| Formula | Symmetry | measured | Method | Result |
|---|---|---|---|---|
| Mn3CoGa4 | P4/mmm | - | MACE-MPA-0 (machine-learned potential) | atomic volume 13.4 Å^3/atom |
| C32H22Br2O2 | P-1 | a = 7.904, b = 9.186, c = 9.414 Å (153.1 K, X-ray diffraction, on the paper's own axes) | r2SCAN+D3(BJ) | cell length a 7.858 angstrom; lattice parameter b 9.160 angstrom; c-axis length 9.328 angstrom; density ρ 1.686 g/cm³; nearest-neighbor distance averaged over all atoms 1.180 angstrom; shortest O–neighbor distance in the first coordination shell 1.207 angstrom |
| SrCuIn3 | I4mm | - | GGA-PBEsol | enthalpy of formation -0.32 eV atom⁻¹ |
| AgCu5Sn2 | Pmm2, no. 25 | - | GGA-PBEsol | atomic volume 14.6 Å^3/atom |